First-principles data

Compound	Space group	System	Functional	Remark	Result	experiment
AgIr2Cu intermetallic	P4/mmm, tetragonal	-	PET-OMat-S (machine-learned potential)	without LO-TO splitting	highest zone-center phonon frequency 233 cm⁻¹	-
Mg2CaI6	C2/m	-	rVV10	-	volume 36.7 Å³ per atom	-
PbGe5	P-4m2	-	PET-OMAD-S (machine-learned potential)	-	elastic constant C44 31.22 GPa; Poisson's ratio (Hill average) 0.291; longitudinal speed of sound in a polycrystal 3.771 km/s; transverse speed of sound in a polycrystal 2.049 km/s; elastic Debye temperature 231.0 K	-
NbRuNiCu intermetallic	Pmmm, orthorhombic	-	DFT (r2SCAN)	-	density of states within about 0.2 eV of the Fermi level 0.270 states/eV per atom; mean Fermi velocity 3.747 10⁵ m/s; Drude plasma energy (mean over directions) 3.093 eV; resistivity times mean free path, ρλ (mean over directions) 27.62 10⁻¹⁶ Ω m²	-
BaCaCdSb2 (barium calcium cadmium antimonide)	Cmc21, orthorhombic	-	DFT (r2SCAN)	-	lattice constant a 4.754 Å; lattice constant b 18.82 Å; lattice constant c 7.481 Å; density 5.293 g/cm³; mean distance to the nearest neighbour 3.074 Å	-
P2Se	P21/m, monoclinic	-	rVV10	-	bulk modulus 28 GPa	-
NbHf2SiC4	P3m1	-	hybrid DFT (HSE06)	-	formation energy -0.10 eV per atom	-
Nb3Mo3AlSn intermetallic	R3, rhombohedral	-	DFT (r2SCAN)	-	density 8.757 g/cm³; mean distance to the nearest neighbour 2.591 Å; lattice constant a 7.260 Å; lattice constant c 8.877 Å; mean distance from the Mo site to its first shell of neighbours 2.503 Å	-
VNi2Zn	P4/mmm	-	DFT (r2SCAN)	-	volume 11.6 Å³ per atom	-
TiAuIn intermetallic	F-43m, cubic	+3% equibiaxial strain in (001)	r²SCAN0	-	theoretical band gap 1.32 eV	-
La2NiTe (lanthanum nickel telluride)	R-3m, rhombohedral	-	DFT (PBEsol)	without LO-TO splitting	highest zone-center phonon frequency 146 cm⁻¹	-
Ir3Au	R-3m	+1% biaxial strain in the (0001) plane	DFT (r2SCAN)	-	lattice constant a 2.785 Å; lattice constant c 27.07 Å; density 21.20 g/cm³; mean distance to the nearest neighbour 2.704 Å; shortest distance from Ir to its first shell of neighbours 2.677 Å; longest distance from Ir to its first shell of neighbours 2.865 Å	-
HgI (mercury iodide)	I4/mmm, tetragonal	-	rev-vdW-DF2	-	lowest optical phonon at the zone centre (negative if imaginary) 26.37 cm⁻¹	-
TiCuPt intermetallic	P63/mmc, hexagonal	keeping the TiIrPt lattice	hybrid DFT (HSE06)	-	theoretical band gap 0.00 eV	-
gamma-Si3N4	Fd-3m	+0.8% uniaxial strain along [001]	DFT (PBEsol)	-	volume 8.3 Å³ per atom	unstrained Si3N4 (P63/m): volume = 10.40 Å³/atom (295 K, diffraction)
Pd2P4S11O	P2, monoclinic	-	hybrid DFT (HSE06)	-	volume 22.2 Å³ per atom	-